Formula & Space group & Case & Functional & Remark & Result & observed \\
\hline
TiTaNbIr & F$\bar{4}$3m & - & HISS & - & calculated band gap E$_{g}$ 0.00 eV & - \\
Hf2TiSSe5 & Cm & - & r2SCAN+D3(BJ) & - & lattice parameter a 13.77 Å; b lattice parameter 3.669 Å; lattice constant c 8.815 Å; ρ 6.471 g/cm^3; mean nearest-neighbour distance 2.569 Å; angle β between the conventional lattice vectors a and c 106.5 deg & - \\
CdTiBr6 & R-3 & - & r2SCAN & - & directionally averaged hole effective mass (harmonic mean) 0.981 m_e & - \\
GaAlAsSb & R3m & +3% shear strain between [11-20] and [0001] & PET-OMat-S (machine-learned potential) & - & lowest zone-center optical phonon frequency (negative if imaginary) 37.92 cm^-1 & - \\
MgHgZnSe$_{3}$ & P3m1 & - & mTASK & - & m$_{e}$* 0.15 m_e & - \\
TiPtAg & P4/nmm & - & MACE-MPA-0 (machine-learned potential) & - & G$_{VRH}$ 49.70 GPa; aggregate Young's modulus Y (VRH) 133.7 GPa; elastic stiffness c11 183.8 GPa; elastic stiffness c12 160.7 GPa; elastic stiffness c13 99.93 GPa; elastic stiffness c33 205.3 GPa & - \\
CoCu$_{2}$SiSe$_{4}$ & I$\bar{4}$2m & - & r2SCAN & not the ground state & lowest zone-center optical phonon frequency (negative if imaginary) 70.54 cm^-1 & - \\
Ba$_{2}$AlNbO$_{6}$ & Fm$\bar{3}$m & under 1.5 GPa pressure & HISS+SOC & - & calculated smallest direct gap 5.198 eV & - \\
InAs & P4/nmm & - & LDA & - & volume per atom 22.8 Å³ per atom & InAs (F-43m): volume = 27.79 Å³/atom (diffraction) \\
Na$_{2}$Pb$_{2}$S$_{3}$ & C2/m & - & r2SCAN & - & lowest zone-center optical phonon frequency (negative if imaginary) 29.68 cm^-1 & - \\
Zn2Cd4SeTe5 & P3m1 & +1.5% biaxial strain in the (0001) plane & HSE06 & without LO-TO splitting & highest optical phonon frequency at Γ 214 cm^-1 & - \\
Ga$_{2}$PN & P4/mmm & (001) plane strained biaxially by +1.2% & PET-OMAD-S (machine-learned potential) & - & lowest zone-center optical phonon frequency (negative if imaginary) -252.3 cm^-1 & - \\